First-principles data

## Cd₂SSe(112̄0) slab in P3m1, trigonal, slab thickness = 6.3 Å
PET-MAD-S 1.6 (machine-learned potential) results
surface energy: 0.39 J/m2

## SrSn₃ in Pm3̄m, cubic
MACE-MPA-0 (machine-learned potential) results
E_form: -0.39 eV per atom

## beta-LiAsSe₂(010) slab, slab thickness = 13.5 Å
HSE06+D3(BJ) results
theoretical electronic band gap: 1.10 eV
measured: bulk LiAsSe2 (Cc): band gap = 1.11 eV (powder)

## In₂Al₂AsSb₃ in Pm, monoclinic, neutral Sb-site vacancy (site 3 of 6), 32-atom host supercell, chemical potentials taken from the elemental phases
DFT-PBE results
energy of formation: 2.54 eV

## Ruddlesden–Popper Ba₃Zr₂O₇, neutral O-site vacancy (site 3 of 3), 24-atom host supercell, chemical potentials taken from the elemental phases
MACE-MPA-0 (machine-learned potential) results
energy of formation: 6.02 eV

## RbAu in Pm-3m, (110) surface, 17.8 Å film
vdW-DF-C09 results
ionisation energy: 2.16 eV

## HfZrTiN₃(010) slab in Imm2, orthorhombic, slab thickness = 8.9 Å
DFT-PBE results
WF: 2.29 eV

## Bi₄S₃Te₃ in C2/m, monoclinic, nanosheet, 2-layer stack
PBE+D3(BJ) results
electron affinity χ: 4.97 eV

## SnGe(100) slab in C2/m, monoclinic, slab thickness = 5.4 Å
DFT-PBE results
WF: 4.12 eV

## W2MoSi6 in C222, (001) surface, 6.6 Å film
RPBE results
remark: doubtful: it includes the strain energy of another functional's geometry
surface energy: 1.90 J/m2

## CdZn₄SSe₄(100) slab in Imm2, orthorhombic, slab thickness = 6.1 Å
PET-OMAD-S+D3(BJ) (machine-learned potential) results
surface energy: 0.69 J/m2

## ScTaO₄ (scandium tantalate) in Pnc2, orthorhombic, Zr incorporated on the Sc sublattice, 1 out of 4
r2SCAN+D3(BJ)-ATM results
energy of substitution: 1.62 eV

## PbSnO₂ in P4mm, tetragonal
PBE0@PBE results
theoretical min. direct gap: 3.151 eV

## NiZnS₄ in P2₁/c, monoclinic
DFT-PBEsol results
E_form: -0.38 eV per atom

## Fe₇Co₅Ni₂ in Cmmm, orthorhombic
MACE-MPA-0 (machine-learned potential) results
cell volume per atom: 11.7 Å³ per atom

## LaYO₂I₂ in Imma, orthorhombic
SevenNet-0+D3(BJ) (machine-learned potential) results
E_form: -3.00 eV per atom